Computed values

According to MVS, Li3InAl2S6 [I-4] has a calculated smallest direct gap of 4.278 eV. According to HSE06, MgZnSn2P3Sb [P1] has a calculated smallest direct gap of 1.232 eV. According to LDA, B4PSb3 [R3m] has a calculated smallest direct gap of 1.004 eV. At the PBEsol level, Fr6H2BrCl3 [Cm] (+3% equibiaxial strain in (100)) shows a calculated smallest direct gap of 2.619 eV. According to HSE06, Li2TlGaTe4 [I-4] has a calculated smallest direct gap of 1.743 eV. At the LDA level, CdIn2S4 [I-42m] shows a calculated smallest direct gap of 1.111 eV. Experiment gives CdIn2S4 (Fd-3m) a smallest direct gap of 2.47 eV (300 K, photovoltaic effect). According to PBEsol, NaAg4Br5 [I4/mmm] (+0.8% biaxial strain in the (001) plane) has a calculated smallest direct gap of 2.152 eV. At the vdW-DF-C09 level, AlBN2 [R3m] (pressurized to 20 GPa) shows a calculated smallest direct gap of 3.738 eV. At the HSE06 level, Mg3ZnO4 [P4/mmm] (-4.5% [100] uniaxial strain, lateral dimensions fixed) shows a calculated smallest direct gap of 5.566 eV. At the GW (G0W0@r2SCAN) level, ZnAlSbTe [R3m] shows a calculated smallest direct gap of 2.259 eV. At the HSE06 level, MgZnO2 [P4/nmm] shows a calculated smallest direct gap of 4.645 eV. In the lab, MgZnO2 (alloy, P63mc) shows a band gap of 4.5 eV (film). According to LDA, β-GaS (-2.25% [0001] uniaxial strain) has a calculated smallest direct gap of 1.274 eV. Experiment gives unstrained GaS (P63/mmc) a smallest direct gap of 2.79 eV (powder, diffuse reflectance). At the DD-RSH-CAM level, herzenbergite (SnS) ((100) biaxial strain, ε∥ = +3%, ε⊥ = 0) (remark: doubtful: the result may owe much to the strain of another method's geometry) shows a calculated smallest direct gap of 1.899 eV. Experimentally, unstrained SnS (alpha-SnS, orthorhombic Pnma) has a smallest direct gap of 1.39 eV (single crystal, 27 K, spectroscopic ellipsometry). At the HSE06 level, AlGaP2O8 [Cm] shows a calculated smallest direct gap of 6.405 eV. According to PBEsol, hexagonal diamond Si [P63/mmc] has a calculated smallest direct gap of 0.961 eV. As measured, Si (Fd-3m) has a smallest direct gap of 3.34 eV (at zone centre). According to GW (G0W0@r2SCAN), FeRu3Ga12 [Amm2] has a calculated smallest direct gap of 0.796 eV. At the HSE06 level, RbCdAsF6 [P312] shows a calculated smallest direct gap of 5.669 eV. According to mTASK, NaTlFe2S4 [C2] has a calculated smallest direct gap of 1.671 eV. According to LDA, In2AlP2Sb [P3m1] (remark: doubtful: the gap is so narrow that the bands may be crossed or inverted) has a calculated smallest direct gap of 0.037 eV. At the DD-RSH-CAM level, In3AlP3As [Pmm2] shows a calculated smallest direct gap of 1.580 eV. According to TPSSh, CaSnP2O8 [C2/m] has a calculated smallest direct gap of 5.117 eV. According to DD-r2SCANH, zincblende CdS (-1.5% [111] uniaxial strain) has a calculated smallest direct gap of 2.396 eV. Measurements on unstrained CdS (sphalerite, F-43m) find a band gap of 2.4 eV. At the HSE06 level, SnGeTiO6 [P312] (at the lattice parameters of SnGeSiO6) shows a calculated smallest direct gap of 4.985 eV. At the HSE06 level, Rb2HgBr3Cl [Cm] shows a calculated smallest direct gap of 3.549 eV.